[DFT (PBEsol)] IrMo₂Si₃ [P4/mmm, tetragonal] (remark: without LO-TO splitting): highest-frequency Γ mode without LO–TO splitting = 374 1/cm
[DFT (r2SCAN)] Ba2OTe [P4/nmm], +3% shear strain between [001] and [100] (remark: without LO-TO splitting): highest-frequency Γ mode without LO–TO splitting = 372 1/cm
[DFT (r2SCAN)] GaInLi₂Te₄ [I4̄2m, tetragonal] (remark: without LO-TO splitting): highest-frequency Γ mode without LO–TO splitting = 326 1/cm
[hybrid DFT (HSE06)] Heusler GaMnCo₂ [Fm3̄m, cubic], uniaxial [111] strain of +3% (remark: doubtful; without LO-TO splitting): highest-frequency Γ mode without LO–TO splitting = 253 1/cm [expt.: GaMnCo2 (Fm-3m): highest zone-centre phonon 260 cm⁻¹ (film, room-temperature infrared reflectance and transmittance)]
[hybrid DFT (HSE06)] CoInSi [P21/m] (remark: without LO-TO splitting): highest-frequency Γ mode without LO–TO splitting = 411 1/cm
[DFT (PBEsol)] TlSe-type InKS₂ (remark: without LO-TO splitting): highest-frequency Γ mode without LO–TO splitting = 334 1/cm
[DFT (r2SCAN)] TiZnO₃ [P1̄, triclinic], +1% equibiaxial strain in (001) (remark: without LO-TO splitting): highest-frequency Γ mode without LO–TO splitting = 850 1/cm
[DFT (r2SCAN)] Ti₂LiC [R3m, rhombohedral] (remark: without LO-TO splitting): highest-frequency Γ mode without LO–TO splitting = 642 1/cm
[hybrid DFT (HSE06)] CuBO₂ [C2/m, monoclinic] (remark: without LO-TO splitting): highest-frequency Γ mode without LO–TO splitting = 1265 1/cm
[DFT (PBEsol)] Ag₄S₃O₃ [P1, triclinic] (remark: without LO-TO splitting): highest-frequency Γ mode without LO–TO splitting = 519 1/cm
[PET-OMAD-S (machine-learned potential)] YLa₂Al [P4/mmm, tetragonal], lattice parameters set to MgLa₂Y values (remark: doubtful: it relaxed to a cell whose proportions differ from the given one's by over 8%; without LO-TO splitting): highest-frequency Γ mode without LO–TO splitting = 137 1/cm
[DFT (PBEsol)] zinc-blende Si₀.₅Ge₀.₅ [F4̄3m, cubic], uniaxial [110] strain of +1.5% (remark: without LO-TO splitting): highest-frequency Γ mode without LO–TO splitting = 406 1/cm [expt.: Si0.5Ge0.5 (diamond-type random alloy, Fd-3m): highest zone-centre phonon 490 cm⁻¹ (film, 300 K, Raman scattering)]
[PET-OMat-S (machine-learned potential)] LaSrO₄ [Cm, monoclinic], ε_biax = +2.25% in the (100) plane, all other strains zero (remark: without LO-TO splitting): highest-frequency Γ mode without LO–TO splitting = 1053 1/cm
[r²SCAN+D3(BJ)] AgNiC₄N₄ [Cmcm, orthorhombic] (remark: without LO-TO splitting): highest-frequency Γ mode without LO–TO splitting = 2263 1/cm
[GFN1-xTB (tight binding)] ordered Ga₀.₂₅In₀.₇₅N [Pmn2₁, orthorhombic] (remark: without LO-TO splitting): highest-frequency Γ mode without LO–TO splitting = 460 1/cm
[r²SCAN+rVV10] litharge (PbO) (remark: without LO-TO splitting): highest-frequency Γ mode without LO–TO splitting = 422 1/cm
[DFT (PBEsol)] PdIr₂Zr [P4/mmm, tetragonal] (remark: without LO-TO splitting): highest-frequency Γ mode without LO–TO splitting = 217 1/cm
[DFT (r2SCAN)] Al₂CoY [Cmcm, orthorhombic], lattice parameters set to YCoIn₂ values (remark: without LO-TO splitting): highest-frequency Γ mode without LO–TO splitting = 269 1/cm
[DFT (PBEsol)] rutile VO₂ [P4₂/mnm, tetragonal], under 2.5 GPa pressure (remark: without LO-TO splitting): highest-frequency Γ mode without LO–TO splitting = 710 1/cm [expt.: VO2 (low-temperature phase, P21/c) at ambient pressure: highest zone-centre phonon 710 cm⁻¹ (infrared-active, E perpendicular to a_m, infrared spectroscopy)]
[rVV10] WHfV₂S₈ [Pmm2, orthorhombic], lattice parameters set to V₂TiWS₈ values (remark: without LO-TO splitting): highest-frequency Γ mode without LO–TO splitting = 394 1/cm
[optPBE-vdW] Cu3PSe4 [I-42m] (remark: without LO-TO splitting): highest-frequency Γ mode without LO–TO splitting = 320 1/cm
[MACE-MPA-0 (machine-learned potential)] BeMg4Se3Te2 [Imm2] (remark: without LO-TO splitting): highest-frequency Γ mode without LO–TO splitting = 463 1/cm
[DFT (PBEsol)] PbIn₂BaCl₆ [R3, rhombohedral] (remark: without LO-TO splitting): highest-frequency Γ mode without LO–TO splitting = 223 1/cm
[DFT (PBEsol)] RhAgS₂ [P3̄m1, trigonal], lattice parameters set to NaRhS₂ values (remark: without LO-TO splitting): highest-frequency Γ mode without LO–TO splitting = 293 1/cm
[DFT (LDA)] anti-CdCl2-type Y₂C, -1.6% equibiaxial strain in (0001) (remark: without LO-TO splitting): highest-frequency Γ mode without LO–TO splitting = 425 1/cm
[DFT (r2SCAN)] Ru₂MoNb₃ [Cmmm, orthorhombic], -1.5% equibiaxial strain in (001) (remark: without LO-TO splitting): highest-frequency Γ mode without LO–TO splitting = 267 1/cm
[DFT (r2SCAN)] Mg₄CdSeTe₄ [I4/mmm, tetragonal], under 4 GPa pressure (remark: without LO-TO splitting): highest-frequency Γ mode without LO–TO splitting = 236 1/cm
[r²SCAN+D3(BJ)] BiAgLi₂Br₆ [R3, rhombohedral], +3% equibiaxial strain in (0001) (remark: without LO-TO splitting): highest-frequency Γ mode without LO–TO splitting = 225 1/cm
[DFT (PBEsol)] ZnGaAlSeS2Te [P1] (remark: without LO-TO splitting): highest-frequency Γ mode without LO–TO splitting = 424 1/cm
[rVV10] PdGe₂TeS₄Se [P1, triclinic], lattice parameters set to PdPt₂TeS₄Se values (remark: without LO-TO splitting): highest-frequency Γ mode without LO–TO splitting = 279 1/cm
[DFT (PBEsol)] Ba₂GeO₄ [Fddd, orthorhombic] (remark: without LO-TO splitting): highest-frequency Γ mode without LO–TO splitting = 706 1/cm
[DFT (r2SCAN)] GaCu₂Ti [F4̄3m, cubic] (remark: without LO-TO splitting): highest-frequency Γ mode without LO–TO splitting = 281 1/cm